First-principles data

Crystal; Space group; Case; Method; Remark; Result; observed
RePd8; I4/mmm; -; MACE-MPA-0 (machine-learned potential); without LO-TO splitting; ω_max(Γ) 194 cm⁻¹; -
γ-TiCu; P4/nmm; (110)-plane biaxial strain: +1.5%; GGA-PBEsol; -; "density of electronic states g(E) within roughly 0.2 eV on either side of the Fermi level 0.610 states/eV per atom; average Fermi velocity 3.882 10⁵ m/s; strain energy 5.150 meV/atom; mean in-plane stress σ∥ (positive = tensile) 3.870 GPa"; -
NaSc2NbO6; R3; -; GGA-PBEsol; -; "C33 201.8 GPa; C44 56.25 GPa; highest Gamma-point phonon wavenumber of the calculated cell 699.6 cm⁻¹; ν_VRH 0.298; polycrystalline P-wave velocity 7.187 km s⁻¹; shear sound speed (polycrystalline) 3.857 km s⁻¹"; -
Ga2NAs; P-4m2; -; GGA-PBEsol; -; atomic volume 16 Å^3/atom; -
CaZn4S5; I-4m2; lattice parameters set to CaZn4Se5 values; r²SCAN; -; "lowest zone-centre optic mode frequency (negative when imaginary) 49.01 cm⁻¹; mean electronic dielectric constant ε∞ 5.050; n_avg (long-wavelength limit, mean over directions) 2.247; optical anisotropy Δn (ne − no) -0.021"; -
ordered Mg0.25Zn0.75Se; P-43m; -; DFT-LDA; -; electron effective mass m* 0.11 m_e; -
dehydroxylated pyrophyllite (Al2Si4O11); P-1; +2.25% biaxial strain in (001), no Poisson relaxation; DD-PBE0; -; calculated electronic band gap 8.5 eV; -
Hf3Mn2Pd; P4/mmm; -; SevenNet-0 (machine-learned potential); -; "C44 31.32 GPa; ν_VRH 0.394; polycrystalline P-wave velocity 4.055 km s⁻¹; shear sound speed (polycrystalline) 1.696 km s⁻¹; ΘD (elastic) 224.0 K"; -
Cu4SnP10; R3m; -; HSE; -; calculated electronic band gap 1.0 eV; -
TaW4Nb; Cmm2; -; WC; -; density of electronic states g(E) within roughly 0.2 eV on either side of the Fermi level 0.504 states/eV per atom; -
TaPd2Ni; P4/mmm; -3.6% biaxial strain in (001), no Poisson relaxation; HSE03; -; calculated electronic band gap 0.0 eV; -
Mg2CdZnO4; P-4m2; -; rMS-RPBEl; -; hole effective mass mh* harmonically averaged over directions 0.779 m_e; -
PtNi3O6; R3; (0001)-plane biaxial strain: +3%; PBEsol+SOC; -; net spin moment 0.0 μB/atom; -
Pb5S2SeTe2; C2/m; -; WC; doubtful; electron effective mass m* 0.13 m_e; -
Gd2O2S (GOS); P-3m1; lattice parameters set to Er2O2S values; r²SCAN+SOC; -; net spin moment 2.8 μB/atom; -
Ti2GeO6; P-31m; -; GGA-PBEsol; -; ΔHf -2.6 eV atom⁻¹; -
PbSn; P-6m2; -; GGA-PBEsol; -; atomic volume 38 Å^3/atom; -
Ag2LaPtGa; I4mm; lattice parameters set to Mg2LaPtGa values; HSE; -; density of electronic states g(E) within roughly 0.2 eV on either side of the Fermi level 0.388 states/eV per atom; -
KLa2RuO6; C2/m; -; r²SCAN; not the ground state; lowest zone-centre optic mode frequency (negative when imaginary) 60.68 cm⁻¹; -
Rb4Li2BiSb; Amm2; -; HSEsol; -; calculated electronic band gap 1.1 eV; -
ScTi2Nb3Mo3Ga3; Cmm2; -; r²SCAN; -; "density of electronic states g(E) within roughly 0.4 eV on either side of the Fermi level 0.527 states/eV per atom; highest Gamma-point phonon wavenumber of the calculated cell 290.8 cm⁻¹; ΔE_mix vs. P4mm TiNbMoGa and P4mm ScNbMoGa 6.148 meV/atom"; -
Ag2HgSnS2TeSe; P1; -; r²SCAN; -; ΔHf -0.3 eV atom⁻¹; -
Cd2Sc3InO8; R-3m; (0001)-plane biaxial strain: -1.2%; HSE; -; calculated electronic band gap 4.1 eV; -
Pt5Ni; Amm2; -; DFT-LDA; -; "density of electronic states g(E) within roughly 0.4 eV on either side of the Fermi level 1.732 states/eV per atom; degree of spin polarisation around EF -15.08 %; largest local spin magnetic moment μ_spin 0.615 μB"; -
Mg2NiSi; P6_3/mmc; -; MACE-MPA-0 (machine-learned potential); without LO-TO splitting; ω_max(Γ) 339 cm⁻¹; -
LiBa2CuAs2; P-6m2; -; MVS; -; electron effective mass m* 0.63 m_e; -
CaMgZn2Al; I-4m2; -; HSE; -; "density of electronic states g(E) within roughly 0.2 eV on either side of the Fermi level 0.408 states/eV per atom; C11 40.02 GPa; C12 55.08 GPa; C13 48.75 GPa; C33 59.91 GPa; C44 29.30 GPa"; -
RuPtRhAl3; Amm2; -; r²SCAN; -; "D_calc 9.416 g cm⁻³; average nearest-neighbour interatomic distance 2.513 Å; a-axis lattice constant 4.123 Å; b lattice parameter 4.151 Å; c lattice constant 9.893 Å; average Rh-site bond length (12 nearest neighbors) 2.713 Å"; -
CsLiCdTe2; I-4m2; -; WC; -; hole effective mass mh* harmonically averaged over directions 0.373 m_e; -
SnPbHgO2Cl2; Cm; -; r²SCAN; -; atomic volume 22 Å^3/atom; -
CrB2 (chromium diboride); P6_3/mmc; -; GGA-PBEsol; -; atomic volume 8 Å^3/atom; CrB2 (P6/mmm): volume = 7.82 Å³/atom (diffraction)
Hg7S2Se2Te3; R3m; -; Stillinger-Weber (force field); -; "C44 15.69 GPa; ν_VRH 0.351; polycrystalline P-wave velocity 2.963 km s⁻¹; shear sound speed (polycrystalline) 1.420 km s⁻¹; ΘD (elastic) 154.0 K"; -